Computed values

scandium diboride (space group C2/m, monoclinic), in the ScC2 lattice | SCAN+rVV10 | DOS near EF (about ±0.2 eV) 0.377 states/eV per atom
IrTi (space group P4/mmm, tetragonal), [001] axis strained uniaxially by -1.6% | TPSS (remark: doubtful) | E_strained − E_unstrained 3.375 meV atom⁻¹
C14H24N2NiO15P4 (space group C2/c, monoclinic), at a pressure of 1 GPa | mBEEF | total magnetic moment per atom 0.0 μ_B/atom
Al4AgMgBa2 (space group C2/m, monoclinic), [010] axis strained uniaxially by +1.6% | HSE06 hybrid DFT | DOS near EF (about ±0.2 eV) 0.501 states/eV per atom | uniaxial stress (tension positive) 0.932 GPa
CdClI (space group P2_1/m, monoclinic), [001] axis strained uniaxially by +2.4% | DFT-LDA | hole conductivity effective mass (directional harmonic mean) 0.696 mₑ
Cu4Ag3Rh (space group P2/m, monoclinic), +0.8% (001) biaxial strain | DFT (PBEsol) | average volume per atom 14 Å3/atom
Cu2YAl (space group Fm-3m, cubic), in the AlYAg2 lattice | WC | calculated VBM–CBM gap 0.0 eV
Sr2NiWO6 (space group I4/m), +2% uniaxial strain along [001] | r2SCAN meta-GGA | length of lattice vector a 5.519 angstrom | length of lattice vector c 8.119 angstrom | theoretical density 6.900 g/cc | mean distance to the closest neighbouring atom 2.075 angstrom | shortest O–neighbor distance in the first coordination shell 1.919 angstrom | first-shell O bond distance (max.) 2.116 angstrom [experiment: Sr2NiWO6 (tetragonal double perovskite, I4/m): density 6.97 g/cm³ (powder, nanostructure, 292 K, X-ray density, nanocrystalline, 49 nm crystallites, XRD Rietveld refinement); unstrained Sr2NiWO6 (I4/m): a = 5.56, c = 7.919 Å (powder, X-ray diffraction)]
Sc8Pt4Cu2ZnCd (space group P2/m), -2.4% biaxial strain in the (001) plane | HISS | DOS near EF (about ±0.4 eV) 0.419 states/eV per atom
LuYN2 (space group P-3m1, trigonal) | PET-MAD-S 1.6 (machine-learned potential) | formation energy from the elements -2.1 eV/atom
TlCaSbCl6 (space group P312) | PET-OMat-S (machine-learned potential) | lowest zone-centre optic mode frequency (negative when imaginary) 29.71 cm⁻¹
Al2Ni3Co (space group Pmmm, orthorhombic), all spins aligned parallel | AM05 | average volume per atom 11 Å3/atom
Fe2Y2O5 (space group P4_2/m, tetragonal) | DFT (PBEsol) | lowest zone-centre optic mode frequency (negative when imaginary) 125.0 cm⁻¹
VAlMg2O6 (space group R3, rhombohedral) | DFT (PBEsol) | formation energy from the elements -2.8 eV/atom
Ga2CaSr2As4 (space group C2/m, monoclinic), -3.6% (001) biaxial strain, out-of-plane dimension fixed | MACE-MPA-0 (machine-learned potential) | E_strained − E_unstrained 23.61 meV atom⁻¹ | average in-plane normal stress (+ tensile, − compressive) -4.452 GPa
ordered Ti0.25Zr0.75Rh (space group Pmmm, orthorhombic), in the TiZr3Co4 lattice | r2SCAN meta-GGA | DOS near EF (about ±0.2 eV) 0.808 states/eV per atom